Computed values

In experiments on PbMoO4 (I41/a), a = 5.421, c = 12.104 Å (scheelite type). SCAN predicts that scheelite-type PbMoO4 has a lattice constant a of 5.442 Å and a lattice constant c of 12.014 Å.

Experimentally, BaBr2 (Pnma) has a = 8.276, b = 4.956, c = 9.919 Å (quoted from Brackett et al., on the paper's own axes). BLYP predicts that PbCl2-type BaBr2 has a lattice constant a of 8.546 Å, a lattice constant b of 5.233 Å and a lattice constant c of 10.356 Å.

When ScF3 (Pm-3m) is measured, a = 4.01 Å (cubic, A-site-vacant perovskite). vdW-DF-cx gives ReO3-type ScF3 a lattice constant a of 4.036 Å.

As measured, YbS (Fm-3m) has a = 5.68 Å. r2SCAN-L gives rock-salt YbS a lattice constant a of 5.565 Å.

In experiments on Ir1 Mn1 Sn1 (F-43m), a = 6.182 Å (diffraction). r2SCAN+rVV10 predicts that Ir1 Mn1 Sn1 (No. 216) has a lattice constant a of 6.113 Å.

In the lab, CaMg2 (P63/mmc) shows a = 6.23 Å (hP12). SCAN gives C14 CaMg2 a lattice constant a of 6.227 Å and a lattice constant c of 9.992 Å.

In the lab, Hf5Sn3 (P63/mcm) shows a = 8.366, c = 5.708 Å (powder X-ray diffraction). revPBE+D3 gives Hf5Sn3 (P63/mcm) a lattice constant a of 8.347 Å and a lattice constant c of 5.648 Å.

Experiment gives TaNi3 (P21/m) a = 4.532, b = 5.125, c = 8.632 Å (quoted cell, on the paper's own axes). optB86b-vdW gives monoclinic TaNi3 a lattice constant a of 4.512 Å, a lattice constant b of 5.089 Å, a lattice constant c of 8.588 Å and a cell angle β of 100.80 degrees.

Experiment gives In1 Na1 Te2 (I4/mcm) a = 8.33 Å. HSE06 predicts that In1 Na1 Te2 (No. 140) has a lattice constant a of 8.352 Å and a lattice constant c of 7.217 Å.

In experiments on Ga4 Ge1 Pb4 S12 (P-421c), a = 12.673, c = 6.128 Å (293 K, diffraction). r2SCANh gives Ga4 Ge1 Pb4 S12 (No. 114) a lattice constant a of 12.774 Å and a lattice constant c of 6.226 Å.

vdW-DF3-opt2 predicts that B4 K2 O7 (No. 2) has a lattice constant a of 6.485 Å, a lattice constant b of 9.539 Å, a lattice constant c of 10.393 Å, a cell angle α of 89.45 degrees, a cell angle β of 77.20 degrees and a cell angle γ of 78.69 degrees.

As measured, LiFePO4 (Pnma) has a = 10.324, b = 6.004, c = 4.694 Å (olivine, powder, Pnma setting, X-ray diffraction, on the paper's own axes). PBE+U gives olivine LiFePO4 a lattice constant a of 10.475 Å, a lattice constant b of 6.074 Å and a lattice constant c of 4.752 Å.

In the lab, CsF (Fm-3m) shows a = 6.014 Å (NaCl structure, 298 K). AM05 predicts that rock-salt CsF (No. 225) has a lattice constant a of 6.052 Å.

In experiments on O2 Ru1 (Pa-3), a = 4.859 Å (time-of-flight neutron powder diffraction). HSEsol gives O2 Ru1 (No. 205) a lattice constant a of 4.807 Å.

In experiments on NaFeO2 (Pna21), a = 5.672, b = 7.136, c = 5.377 Å (diffraction, on the paper's own axes). revTPSS predicts that β-NaFeO2 has a lattice constant a of 5.694 Å, a lattice constant b of 7.083 Å and a lattice constant c of 5.413 Å.

In the lab, CaCO3 (Pnma) shows a = 5.743, b = 4.962, c = 7.969 Å (diffraction, on the paper's own axes). r2SCAN gives aragonite CaCO3 a lattice constant a of 5.695 Å, a lattice constant b of 4.956 Å and a lattice constant c of 7.945 Å.

When ZnAs (Pbca) is measured, a = 5.677, b = 7.28, c = 7.559 Å (X-ray diffraction, on the paper's own axes). vdW-DF3-opt2 predicts that orthorhombic ZnAs has a lattice constant a of 5.716 Å, a lattice constant b of 7.261 Å and a lattice constant c of 7.565 Å.

In experiments on Ba2 Hg1 S5 (Pnma), a = 12.19, b = 8.677, c = 8.371 Å (293 K, diffraction, on the paper's own axes). revPBE predicts that Ba2 Hg1 S5 (No. 62) has a lattice constant a of 12.357 Å, a lattice constant b of 8.979 Å and a lattice constant c of 8.645 Å.

As measured, MgSiO3 (R-3) has a = 4.728, c = 13.559 Å (ilmenite type). PBE0 gives ilmenite-type MgSiO3 a lattice constant a of 4.724 Å and a lattice constant c of 13.561 Å.

When Co2TiSi (Fm-3m) is measured, a = 5.733 Å (L2_1 Heusler, 300 K). HSE06+D3 predicts that L21 Co2TiSi has a lattice constant a of 5.643 Å.

As measured, FeCl2 (R-3m) has a = 3.578, c = 17.52 Å (lawrencite). HSE06+D3 gives lawrencite (FeCl2) (No. 166) (remark: D3 may have made this false) a lattice constant a of 3.559 Å and a lattice constant c of 17.224 Å.

In the lab, Nb5Ga3 (I4/mcm) shows a = 10.32, c = 5.06 Å (W5Si3 type). optB88-vdW predicts that Nb5Ga3 (I4/mcm) has a lattice constant a of 10.345 Å and a lattice constant c of 5.077 Å.

HSE06 gives Bi3 Cl1 O4 (No. 15) a lattice constant a of 19.549 Å, a lattice constant b of 5.718 Å, a lattice constant c of 5.770 Å and a cell angle β of 105.54 degrees.

rev-vdW-DF2 predicts that In1 P2 Se6 Tl1 (No. 2) has a lattice constant a of 6.502 Å, a lattice constant b of 7.553 Å, a lattice constant c of 12.223 Å, a cell angle α of 100.14 degrees, a cell angle β of 93.73 degrees and a cell angle γ of 114.17 degrees.

In the lab, Ba3 Ni1 O9 Ta2 (P-3m1) shows a = 5.755, c = 7.075 Å (diffraction). HSEsol gives Ba3 Ni1 O9 Ta2 (No. 164) a lattice constant a of 5.700 Å and a lattice constant c of 7.015 Å.

Measurements on HoRh2 (Fd-3m) find a = 7.425 Å (diffraction). PBE+D3 gives cubic Laves phase HoRh2 a lattice constant a of 7.440 Å.

In experiments on CaH2 (Pnma), a = 5.995, b = 3.598, c = 6.806 Å (293 K, diffraction, on the paper's own axes). BEEF-vdW gives cotunnite-type CaH2 (No. 62) a lattice constant a of 5.967 Å, a lattice constant b of 3.599 Å and a lattice constant c of 6.830 Å.

Experimentally, BP (F-43m) has a = 4.54 Å (zincblende, 298 K). r2SCANh predicts that zinc-blende BP (F-43m) has a lattice constant a of 4.530 Å.

Experimentally, TlBr (Pm-3m) has a = 3.985 Å. BLYP gives CsCl-type TlBr (No. 221) a lattice constant a of 4.189 Å.

Experimentally, YAl3(BO3)4 (R32) has a = 9.286, c = 7.231 Å (huntite-type trigonal, single crystal, 296 K, hexagonal setting, single-crystal X-ray diffraction). r2SCAN0 gives YAB (YAl3(BO3)4) (No. 155) a lattice constant a of 9.233 Å and a lattice constant c of 7.184 Å.

In the lab, Ag2SO4 (Fddd) shows a = 5.796, b = 10.224, c = 12.667 Å (diffraction, on the paper's own axes). revPBE+D3 predicts that orthorhombic Ag2SO4 (Fddd) has a lattice constant a of 5.652 Å, a lattice constant b of 10.896 Å and a lattice constant c of 12.710 Å.

In the lab, TiMn2 (P63/mmc) shows a = 4.835, c = 7.933 Å (C14). vdW-DF3-opt2 predicts that TiMn2 (P63/mmc) has a lattice constant a of 4.691 Å and a lattice constant c of 7.761 Å.